Tl3B3S10 (P-1): calculated and measured properties

Volume. Calculations give 22.53 Å³/atom with r2SCAN. Experiment gives 21.79 Å³/atom (diffraction).